Simulation summary

formula	symmetry	system	functional	remark	result	lab value
lanthanum pyrosilicate(110)	C2/m	film thickness 17.0 Å	r2SCAN+D4	-	IP 5.62 eV	-
intermetallic Ti4MoNi	P4/mmm	-	EAM (force field)	-	mean atomic volume 16.1 A^3/atom	-
intermetallic Ba8ZnGa2	C2/m	-	HSEsol	-	computed E_gap 0.00 eV	-
iridium silicide Ir2Si	Pnma	substitutional Li on the Si site (Li(Si)), substituted fraction x = 1/8	r²SCAN	-	unit cell dimension a 5.239 Å; lattice parameter b 3.992 Å; unit-cell edge length c 7.648 Å; average distance from the impurity site to the 7 nearest atoms 2.519 Å; change in average atomic volume -0.883 %	-
intermetallic Y3Pt(001)	Pnma	film thickness 9.7 Å	r²SCAN	-	γ_surf 1.22 J/m²	-
intermetallic Ti6PtSn	Pm-3	neutral missing Pt atom (V(Pt)), 32-atom host supercell	HSE	-	density of states within about 0.4 eV of the Fermi energy 0.756 states/eV per atom	-
ScTiMn4	F-43m	-	AM05	-	density of states within about 0.4 eV of the Fermi energy 1.256 states/eV per atom; spin polarisation near the Fermi level 25.76 %; largest on-site spin moment 0.578 μB	-
Sc2Se2Te	Immm	(100) surface, 3.9 Å film	GGA-PBEsol	-	IP 5.35 eV	-
Y2Pt3AuAl4	P-4m2	neutral Al vacancy (site 1 of 3), 30-atom cell	r2SCAN+rVV10	-	density of states within about 0.4 eV of the Fermi energy 0.534 states/eV per atom	-
calcium dichloride	-	(101) film, ~14 Å thick, outermost Cl replaced by F	r²SCAN	-	CBM depth below vacuum 0.69 eV	-
zirconium nickel bismuth antimonide Zr3Ni4Bi2Sb2	I-42m	-	SevenNet-0 (machine-learned potential)	-	elastic modulus C44 28.29 GPa; VRH Poisson's ratio 0.349; vL (polycrystal) 4.313 km/s; speed of sound (shear waves, polycrystal) 2.076 km/s; ΘD (elastic) 250.9 K	-
CaScSb	I4/mmm	(100) surface, 4.5 Å film	GGA-PBEsol	-	γ_surf 0.97 J/m²	-
WTaGe2Si2	P4/mmm	-	SevenNet-l3i5 (machine-learned potential)	-	bulk modulus B 189 GPa	-
KAsF6	C2/m	-	PET-MAD-S 1.6 (machine-learned potential)	-	mean atomic volume 14.8 A^3/atom	KAsF6 (R-3): volume 14.17 Å³/atom (291 K, diffraction)
vanadium chromium gallium oxide V2CrGaO6	R3	substitutional Pb on the vanadium site (Pb(V)) (site 1 of 2), substituted fraction x = 1/8	mTASK	-	net spin magnetization integrated over the cell 1 μB; largest on-site spin moment 3.031 μB	-
φ-AgIn2	I4/mcm	Mo substituting for In, 1 in 16	r²SCAN	-	unit cell dimension a 6.872 Å; unit-cell edge length c 5.638 Å; average distance from the impurity site to the 15 nearest atoms 3.308 Å; change in average atomic volume -1.439 %	-
powellite (calcium molybdenum oxide)	-	substitutional Hf on the Ca site (Hf(Ca)), substituted fraction x = 1/4	r²SCAN	-	net spin magnetization integrated over the cell 2 μB	-
platinum palladium sulfide Pt4PdS8	R-3m	neutral missing Pt atom (V(Pt)) (site 2 of 2), supercell size: 26 atoms, reference: pure elements	GGA-PBEsol	-	formation energy E_f 1.24 eV	-
Mo2Ta2Se5Te3	P3m1	neutral missing Se atom (V(Se)) (site 2 of 5), 36-atom host supercell	mBEEF	-	density of states within about 0.4 eV of the Fermi energy 0.263 states/eV per atom; spin polarisation near the Fermi level -19.27 %; net spin magnetization integrated over the cell 5.21 μB; largest on-site spin moment 0.544 μB	-
titanium nickel germanide TiNiGe	P-62m	-	HSE	-	bulk modulus B 174 GPa	-
ordered Mg0.5Hg0.5Se(100)	Pna21	film thickness 11.1 Å	r²SCAN	-	γ_surf 0.31 J/m²	-
CaScTiPt2	I-4m2	-	HSE	doubtful: it includes the strain energy of another functional's geometry	E_form -0.96 eV/atom	-
magnesium iridium silicide Mg2IrSi2	P4/mbm	(100) face, film thickness 6.2 Å	r2SCAN+SOC	-	work function 3.53 eV	-
Nb3In	P4/mmm	(110) surface, 7.2 Å film	r2SCAN+SOC	-	γ_surf 1.93 J/m²	-
nickel silicide Ni5Si	-	(010) film, ~11 Å thick, outermost Ni replaced by Co	r²SCAN	doubtful	work function 4.33 eV	-
Hf4SbAs2P(11-20)	P-6m2	film thickness 7.5 Å	HSE	doubtful: it includes the strain energy of another functional's geometry	γ_surf 1.47 J/m²	-
intermetallic MnFe6Pt3Ni4	P4mm	-	OFR2	-	density of states within about 0.4 eV of the Fermi energy 0.736 states/eV per atom; spin polarisation near the Fermi level -44.95 %; largest on-site spin moment 3.469 μB	-
tricopper germanide(10-10)	P63/mmc	film thickness 13.6 Å	PBEsol+D3(BJ)	-	work function 4.67 eV	Cu3Ge (Pmmn): work function 4.47 eV (epitaxial film on sapphire, average value, Kelvin probe force microscopy)
SrCa8Pd6	R-3	-	r²SCAN	-	unit cell dimension a 8.695 Å; unit-cell edge length c 18.24 Å; D_calc 4.366 g/cm^3; mean NN distance 3.000 Å; smallest interatomic separation 2.988 Å	-
SnSi5Ge6	P2	neutral Sn-on-Ge antisite (next to 4 Si), 24-atom cell	evGW0@r2SCAN	-	computed largest energy gap near the Fermi level 0.637 eV; computed highest occupied to lowest unoccupied eigenvalue gap 0.637 eV	-
ordered WS0.5Se1.5	P3m1	substitutional Mo on the W site (Mo(W)) (site 4 of 4), substituted fraction x = 1/12	r2SCAN+rVV10	-	unit cell dimension a 3.266 Å; unit-cell edge length c 25.95 Å; average distance from the impurity site to the 6 nearest atoms 2.523 Å; change in average atomic volume -0.032 %	-
intermetallic FeCo3Ni3	P63/m	-	MEAM (force field)	-	mean atomic volume 11.2 A^3/atom	-